Task: estimate the PBE result for InAs (uniaxial [111] strain of +1.5%).
Answer: lowest optical-branch frequency at the BZ center (negative for an imaginary mode) 197.3 1/cm

Task: estimate the LAK result for cubic ZrSrO<sub>3</sub> (space group #221) (remark: doubtful: it includes the strain energy of another functional's geometry).
Answer: formation enthalpy -3.60 eV/atom
In the lab, ZrSrO3 (Pnma) shows a formation enthalpy of -1767.3 kJ/mol (298 K).

Task: estimate the rev-vdW-DF2 result for Sn4C3Ge (space group P3m1).
Answer: near-Fermi-level density of states (DOS, window half-width ≈ 0.2 eV) 0.225 states/eV per atom

Q: What does PBE give for Ni2H (space group R-3m) (+1% uniaxial strain along [0001])?
A: The near-Fermi-level density of states (DOS, window half-width ≈ 0.2 eV) is 1.170 states/eV per atom, the Fermi-surface average of v<sub>F</sub> is 2.151 10⁵ m/s, the spin polarization near E<sub>F</sub> is -53.88 %, the max. atomic spin moment m<sub>s</sub> is 0.218 μ_B, the E<sub>strain</sub> is 0.583 meV/atom and the uniaxial normal stress (compression negative) is 2.341 GPa.

Task: estimate the LDA result for NaZnO4 (space group P2/m) (-0.75% uniaxial strain along [010]).
Answer: volume per atom 10.1 Å³/atom

Task: estimate the HSEsol result for Mo<sub>3</sub>WS<sub>8</sub> (space group #187).
Answer: calculated minimum direct band gap 1.958 eV

Task: estimate the PBE result for a two-dimensional crystal of MoSe<sub>2</sub> (+2% in-plane uniaxial strain perpendicular to the shortest lattice vector).
Answer: lowest optical-branch frequency at the BZ center (negative for an imaginary mode) 159.8 1/cm

Task: estimate the PBE result for Al<sub>6</sub>P<sub>2</sub>As<sub>3</sub>Sb (space group #8) (uniaxial [001] strain of +1.6%).
Answer: distance from phosphorus to the furthest atom in its first coordination sphere 2.431 Å and mean strain normal to the load axis -0.292 %

Task: estimate the PBE result for WCa<sub>2</sub>N<sub>2</sub> (space group #12).
Answer: near-Fermi-level density of states (DOS, window half-width ≈ 0.2 eV) 0.413 states/eV per atom

Task: estimate the PET-MAD-S 1.6 (machine-learned potential) result for InScN<sub>2</sub> (space group #12) (remark: without LO-TO splitting).
Answer: highest-frequency Γ mode without LO–TO splitting 612 1/cm

Task: estimate the PBE+D4 result for InP (remark: without LO-TO splitting).
Answer: highest-frequency Γ mode without LO–TO splitting 296 1/cm
When InP (F-43m) is measured, the highest zone-centre phonon is 308.2 cm⁻¹ (zincblende, 4.2 K, quoted from earlier work).

Q: What does PBEsol give for ZnCoO<sub>2</sub> (space group #8)?
A: The volume per atom is 11.5 Å³/atom.

Q: What does PBEsol give for InBN<sub>2</sub> (space group #115)?
A: The calculated minimum direct band gap is 0.772 eV.

Q: What does PBEsol give for BiLi<sub>2</sub>SbO<sub>6</sub> (space group #146) (biaxially strained by -0.8% in the (0001) plane)?
A: The cell parameter a is 5.309 Å, the c is 14.45 Å, the mass density is 6.224 g/cm³, the average nearest-neighbor distance is 2.027 Å, the distance from oxygen to the closest atom in its first coordination shell is 1.984 Å and the distance from oxygen to the furthest atom in its first coordination sphere is 2.348 Å.

Q: What does r2SCAN give for a two-dimensional crystal of NbTaZr<sub>2</sub>S<sub>4</sub>Se<sub>4</sub> (isotropic in-plane strain of +0.75%) (remark: doubtful)?
A: The near-Fermi-level density of states (DOS, window half-width ≈ 0.2 eV) is 0.491 states/eV per atom.

Q: What does PW91 give for BaCd2Sb2 (space group P-3m1)?
A: The calculated E<sub>g</sub> is 0.00 eV.